{"compound": "Hf3Nb2C5", "space_group": "R-3m", "system": "biaxial ε_∥ = +1.6%, (0001) plane", "method": "DFT (LDA)", "lattice constant a [Å]": 3.246, "lattice constant c [Å]": 38.73, "density [g/cm³]": 11.01, "mean distance to the nearest neighbour [Å]": 2.269, "shortest distance from Nb to its first shell of neighbours [Å]": 2.241, "longest distance from Nb to its first shell of neighbours [Å]": 2.261}
{"compound": "ordered Hf0.5Zr0.5S2", "system": "two-dimensional structure, +0.8% uniaxial strain along the shortest lattice vector", "method": "DFT-PBEsol", "lattice constant a [Å]": 3.642, "lattice constant b [Å]": 6.245, "mean distance to the nearest neighbour [Å]": 2.531, "height between the outermost atoms [Å]": 2.888, "shortest distance from Hf to its first shell of neighbours [Å]": 2.523, "longest distance from Hf to its first shell of neighbours [Å]": 2.534}
{"compound": "Sc2InGaO6", "space_group": "Cm", "method": "DFT-PBE", "lattice constant a [Å]": 11.46, "lattice constant b [Å]": 3.217, "lattice constant c [Å]": 7.084, "density [g/cm³]": 4.905, "mean distance to the nearest neighbour [Å]": 1.996, "β of the conventional cell [°]": 106.2}
{"compound": "In2CTe", "space_group": "R3m", "system": "biaxial ε_∥ = -1%, (0001) plane", "method": "DFT-PBE", "lattice constant a [Å]": 3.973, "lattice constant c [Å]": 22.22, "density [g/cm³]": 6.058, "mean distance to the nearest neighbour [Å]": 2.387, "shortest distance from In to its first shell of neighbours [Å]": 2.201, "longest distance from In to its first shell of neighbours [Å]": 2.320}
{"compound": "Ni4AgCuSn2", "space_group": "R-3m", "system": "biaxial ε_∥ = +1.5%, (10-10) plane", "method": "DFT-PBE", "lattice constant a [Å]": 4.259, "lattice constant c [Å]": 21.53, "density [g/cm³]": 9.334, "mean distance to the nearest neighbour [Å]": 2.592, "shortest distance from Sn to its first shell of neighbours [Å]": 2.588, "longest distance from Sn to its first shell of neighbours [Å]": 3.111}
{"compound": "ordered Mg0.5Zn0.5O", "space_group": "Pmn21", "system": "uniaxial strain ∥ [010]: -2%", "method": "DFT-PBE", "lattice constant a [Å]": 3.329, "lattice constant b [Å]": 5.560, "lattice constant c [Å]": 5.271, "density [g/cm³]": 4.142, "mean distance to the nearest neighbour [Å]": 1.985, "shortest distance from O to its first shell of neighbours [Å]": 1.980}
{"compound": "InAuO", "space_group": "Cmme", "method": "DFT-PBE", "lattice constant a [Å]": 6.389, "lattice constant b [Å]": 8.473, "lattice constant c [Å]": 4.773, "density [g/cm³]": 8.426, "mean distance to the nearest neighbour [Å]": 2.167}
{"compound": "Zr2Al", "space_group": "I4/mcm", "system": "biaxial ε_∥ = +1.6%, (001) plane", "method": "DFT-PBEsol", "lattice constant a [Å]": 6.894, "lattice constant c [Å]": 5.205, "density [g/cm³]": 5.622, "mean distance to the nearest neighbour [Å]": 2.818, "shortest distance from Zr to its first shell of neighbours [Å]": 2.926, "longest distance from Zr to its first shell of neighbours [Å]": 3.707, "measured": "unstrained Zr2Al (I4/mcm): a = 6.854, c = 5.501 Å (powder, X-ray diffraction); unstrained Zr2Al (phase not stated): density 5.654 g/cm³ (X-ray density)"}
{"compound": "zinc-blende aluminum phosphide", "space_group": "F-43m", "method": "DFT-PBE", "lattice constant a [Å]": 5.507, "density [g/cm³]": 2.305, "mean distance to the nearest neighbour [Å]": 2.384, "shortest distance from Al to its first shell of neighbours [Å]": 2.384, "longest distance from Al to its first shell of neighbours [Å]": 2.384, "measured": "a = 5.467 Å, density 2.424 g/cm³"}
{"compound": "TaNbCN", "space_group": "Pmm2", "method": "DFT (r2SCAN)", "lattice constant a [Å]": 2.865, "lattice constant b [Å]": 3.007, "lattice constant c [Å]": 5.183, "density [g/cm³]": 11.15, "mean distance to the nearest neighbour [Å]": 2.242, "shortest distance from Nb to its first shell of neighbours [Å]": 2.239}
{"compound": "rhombohedral lanthanum aluminate", "space_group": "R-3c", "system": "biaxial ε_∥ = +3%, (0001) plane", "method": "DFT (LDA)", "lattice constant a [Å]": 5.468, "lattice constant c [Å]": 12.77, "density [g/cm³]": 6.444, "mean distance to the nearest neighbour [Å]": 2.034, "shortest distance from O to its first shell of neighbours [Å]": 1.919, "longest distance from O to its first shell of neighbours [Å]": 1.919, "measured": "unstrained LaAlO3 (pseudocubic perovskite, R-3c): density 6.51 g/cm³ (single crystal, 298 K); unstrained LaAlO3 (pseudocubic, R-3c): a = 3.792 Å (298 K, pseudocubic cell)"}
{"compound": "Cu2SnS3", "space_group": "Cc", "method": "DFT-PBE", "lattice constant a [Å]": 6.709, "lattice constant b [Å]": 11.62, "lattice constant c [Å]": 6.740, "density [g/cm³]": 4.592, "mean distance to the nearest neighbour [Å]": 2.337, "β of the conventional cell [°]": 109.7, "measured": "a = 6.66, b = 11.54, c = 6.66 Å (powder, XRD, on the paper's own axes), density 4.708 g/cm³ (monoclinic, X-ray density)"}
{"compound": "β-dimolybdenum nitride", "system": "uniaxial strain ∥ [001]: +2%", "method": "DFT (LDA)", "lattice constant a [Å]": 4.168, "lattice constant c [Å]": 8.067, "density [g/cm³]": 9.759, "mean distance to the nearest neighbour [Å]": 2.082, "shortest distance from N to its first shell of neighbours [Å]": 2.082, "longest distance from N to its first shell of neighbours [Å]": 2.085, "measured": "unstrained Mo2N (I41/amd): a = 4.2, c = 8 Å (diffraction); unstrained Mo2N (β, tetragonal, I41/amd): density 9.3 g/cm³"}
{"compound": "IrAgCd4Al2", "space_group": "R3m", "system": "under 10 GPa", "method": "DFT-PBEsol", "lattice constant a [Å]": 4.299, "lattice constant c [Å]": 26.02, "density [g/cm³]": 9.613, "mean distance to the nearest neighbour [Å]": 2.621, "shortest distance from Ag to its first shell of neighbours [Å]": 2.767, "longest distance from Ag to its first shell of neighbours [Å]": 2.869}
{"compound": "WTi3Si4", "space_group": "Pmm2", "system": "uniaxial strain ∥ [001]: -1.5%", "method": "DFT-PBE", "lattice constant a [Å]": 3.025, "lattice constant b [Å]": 8.168, "lattice constant c [Å]": 4.807, "density [g/cm³]": 6.149, "mean distance to the nearest neighbour [Å]": 2.628, "shortest distance from Ti to its first shell of neighbours [Å]": 2.620}
{"compound": "alpha-tin", "space_group": "Fd-3m", "method": "DFT-PBE", "lattice constant a [Å]": 6.653, "density [g/cm³]": 5.354, "mean distance to the nearest neighbour [Å]": 2.881, "measured": "a = 6.489 Å (gray, 298 K), density 5.77 g/cm³ (α (gray), 293 K)"}
{"compound": "TiSSe", "system": "two-dimensional structure, uniaxially strained in-plane by -1.2%, normal to a shortest lattice vector", "method": "DFT (r2SCAN)", "lattice constant a [Å]": 3.495, "lattice constant b [Å]": 5.974, "mean distance to the nearest neighbour [Å]": 2.455, "height between the outermost atoms [Å]": 3.117, "shortest distance from Se to its first shell of neighbours [Å]": 2.545, "longest distance from Se to its first shell of neighbours [Å]": 2.570}
{"compound": "GeSi3O8", "space_group": "C2/m", "method": "DFT (r2SCAN)", "lattice constant a [Å]": 8.467, "lattice constant b [Å]": 5.454, "lattice constant c [Å]": 4.244, "density [g/cm³]": 4.827, "mean distance to the nearest neighbour [Å]": 1.774, "β of the conventional cell [°]": 90.45}
{"compound": "AuAg12In3", "space_group": "Pmmm", "system": "uniaxial strain ∥ [010]: -0.8%", "method": "DFT (r2SCAN)", "lattice constant a [Å]": 4.190, "lattice constant b [Å]": 5.866, "lattice constant c [Å]": 11.77, "density [g/cm³]": 10.54, "mean distance to the nearest neighbour [Å]": 2.914, "shortest distance from Ag to its first shell of neighbours [Å]": 2.889}
{"compound": "alpha-BeCl2", "space_group": "Ibam", "system": "+3.6% biaxial strain in the (001) plane", "method": "r²SCAN+D3(BJ)", "lattice constant a [Å]": 5.365, "lattice constant b [Å]": 10.09, "lattice constant c [Å]": 5.187, "density [g/cm³]": 1.891, "mean distance to the nearest neighbour [Å]": 2.027, "shortest distance from Cl to its first shell of neighbours [Å]": 2.027, "measured": "BeCl2 (Ibam): a = 5.285, b = 9.807, c = 5.227 Å (diffraction, on the paper's own axes); unstrained BeCl2 (orthorhombic, Ibam): density 1.9 g/cm³ (298 K)"}
{"compound": "Hf3ZrTi2N6", "space_group": "Pm", "system": "biaxial ε_∥ = -0.75%, (001) plane", "method": "DFT-PBE", "lattice constant a [Å]": 5.431, "lattice constant b [Å]": 3.133, "lattice constant c [Å]": 7.778, "density [g/cm³]": 10.12, "mean distance to the nearest neighbour [Å]": 2.194, "shortest distance from Ti to its first shell of neighbours [Å]": 2.167}
{"compound": "YNi2Ge", "space_group": "Pnma", "method": "DFT-PBE", "lattice constant a [Å]": 7.140, "lattice constant b [Å]": 6.504, "lattice constant c [Å]": 5.496}
{"compound": "ordered Rb0.5Na3.5CoO3", "space_group": "C2/m", "method": "PBE+U", "lattice constant a [Å]": 10.88, "lattice constant b [Å]": 4.421, "lattice constant c [Å]": 10.83, "β of the conventional cell [°]": 91.60, "measured": "a = 10.847, b = 4.376, c = 10.72 Å (on the paper's own axes)"}
{"compound": "TiSiO4 (titanium orthosilicate)", "space_group": "P-6m2", "method": "DFT-PBE", "lattice constant a [Å]": 5.629, "lattice constant c [Å]": 9.142, "density [g/cm³]": 1.853, "mean distance to the nearest neighbour [Å]": 1.674, "shortest distance from O to its first shell of neighbours [Å]": 1.619, "longest distance from O to its first shell of neighbours [Å]": 1.816}